[r2SCAN+rVV10] In₇As₂Sb₅ in No. 12: electronic DOS in a window of about ±0.4 eV centered on the Fermi energy = 0.512 states/eV per atom
[DFT-r2SCAN] Fr2CuF6 in Fm-3m, neutral O interstitial, 36-atom cell, from the pure elements (remark: doubtful: the cells may differ in a second way, such as a distortion that only some of them made, so their differences needn't come from the stated change): E_form = 2.3 eV
[optB86b-vdW] GaSi₃C₃N in No. 6: theoretical widest DOS gap near the Fermi level EF = 2.649 eV, theoretical HOMO-LUMO energy gap ΔEHL = 2.649 eV
[DFT-PBEsol] Zr₆GeSb₂ in No. 189, (101̄0)-oriented surface, d_slab = 13.0 Å: electronic DOS in a window of about ±0.2 eV centered on the Fermi energy = 0.871 states/eV per atom
[revTPSS] Cu₂HgSnTe₄ in No. 121, Pb dopant on a Cu site, 25% Pb doping: theoretical HOMO-LUMO energy gap ΔEHL = 0.000 eV
[SevenNet-l3i5 (machine-learned potential)] L12 TiIr₃, Pt dopant on a Ti site, 1/8 substitution: energy of substitution = 3.0 eV
[r2SCAN+rVV10] ScAgGa in P63/mmc, (11-20) surface, 4.4 Å film: work function Φ = 4.1 eV
[r2SCAN+SOC] ZrNi₄Ga in No. 216, neutral vacancy on the Zr sublattice, pure-element reservoirs, 24-atom supercell: E_form = 3.1 eV
[DFT-r2SCAN] RuRhAl₄ in No. 65: ρ = 6.243 g cm⁻³, mean nearest-neighbour (NN) spacing = 2.594 Å, average nearest-neighbor distance around Ru (CN = 14) = 2.788 Å, average nearest-neighbor distance around Rh (CN = 14) = 2.792 Å
[DFT-r2SCAN] KAsF6 in C2/m, (001) surface, 16.8 Å film: surface energy γ = 0.1 J/m2
[PET-OMat-S (machine-learned potential)] CrCoP in Pnma, (001) surface, 13.1 Å film: surface energy γ = 2.2 J/m2
[DFT-r2SCAN] YIr₂O₆, (11-20) film, thickness t ≈ 10 Å (ordered-cell indices) (remark: not the ground state): maximum spin magnetic moment on a single atom = 0.427 μB
[DFT-PBEsol] YMnSiN in No. 129, (100)-oriented surface, d_slab = 5.4 Å: surface energy γ = 2.1 J/m2
[r2SCAN+SOC] LaRuFeP₂ in No. 119, Zr dopant on a La site, 1/5 substitution: energy of substitution = 1.9 eV
[optB88-vdW] Zr₂Ru₃In in No. 123, neutral vacancy on the Zr sublattice, pure-element reservoirs, 24-atom supercell (remark: doubtful: it includes the strain energy of another functional's geometry): E_form = 4.9 eV
[HSEsol] BaPdGe₃, (100) film, thickness ≈ 9 Å: theoretical VBM–CBM gap = 0.0 eV
[rMS-RPBEl] Hg3Zn2Te5 in I-4m2, (100) surface, 8.9 Å film: E_vac − E_VBM = 4.9 eV
[DFT-PBEsol] CdAl₄As₂P₂S in No. 6: atomic volume = 22 Å3/atom
[HSE12] CdIn4P4Se in R3m, (11-20) surface, 6.3 Å film: E_vac − E_VBM = 5.8 eV
[DFT-HSE06] Sr2HfPtO6 in C2/m, neutral Pt interstitial, 30-atom cell, from the pure elements (remark: doubtful: it includes the strain energy of another functional's geometry): E_form = 5.6 eV
[PBEsol+D3(BJ)] AgCuIn₂Se₄ in No. 121, S dopant on a Se site, 1/16 substitution: theoretical HOMO-LUMO energy gap ΔEHL = 0.000 eV
[DFT-r2SCAN] Ge7Si3 in Cm, B substituting for Si (site 1 of 3), 1 in 9: lattice parameter a = 13.02 Å, b-axis lattice constant = 3.909 Å, lattice constant c = 9.600 Å, mean distance between the dopant and its 4 nearest neighbours = 2.129 Å, volumetric strain based on volume per atom = -2.792 %
[PBEsol+D3(BJ)] Cd5HgS4Te2 in P1, neutral S vacancy (site 4 of 4), 24-atom cell: theoretical widest DOS gap near the Fermi level EF = 0.605 eV, theoretical HOMO-LUMO energy gap ΔEHL = 0.605 eV
[BEEF-vdW] CaY₂O₄ in No. 227, vanadium dopant on an Y site, 1/16 substitution: total spin magnetic moment of the cell = 1.997 μB, maximum spin magnetic moment on a single atom = 1.822 μB
[DFT-HSE06] t-HfO₂, Ce dopant on a Hf site, 1/8 substitution: theoretical widest DOS gap near the Fermi level EF = 3.981 eV, theoretical HOMO-LUMO energy gap ΔEHL = 3.981 eV [lab value: undoped HfO2 (phase not stated): band gap 5.93 eV]
[BEEF-vdW] Ni₇Al in No. 225, Zn dopant on an Al site, 1/4 substitution: electronic DOS in a window of about ±0.4 eV centered on the Fermi energy = 1.284 states/eV per atom, spin polarisation near the Fermi level = -47.12 %, total spin magnetic moment of the cell = 11.72 μB, maximum spin magnetic moment on a single atom = 0.515 μB
[DFT-HSE06] InGa4Sb5 in I-4, Pb substituting for Ga, 1 in 12: energy of substitution = 1.5 eV
[DFT-r2SCAN] CsMnBr₃ in No. 194 (remark: not the ground state): atomic volume = 33 Å3/atom [lab value: volume 32.76 Å³/atom (diffraction)]
[PET-OMat-S (machine-learned potential)] Ba2Pt2Al in R-3m, (10-10) surface, 7.5 Å film: surface energy γ = 0.6 J/m2
[r2SCAN+D3(BJ)] Y6MoO12 in R-3, La substituting for Y, 1 in 12: energy of substitution = 0.7 eV
[DFT-HSE06] Na₂HgSnSe₄ in No. 82, (100)-oriented surface, d_slab = 16.8 Å: EA = 4.1 eV
[DFT-r2SCAN] TlSbTe₂ in No. 12: ρ = 7.056 g cm⁻³, mean nearest-neighbour (NN) spacing = 3.179 Å, average nearest-neighbor distance around Sb (CN = 6) = 3.100 Å [lab value: TlSbTe2 (R-3m): density 7.26 g/cm³]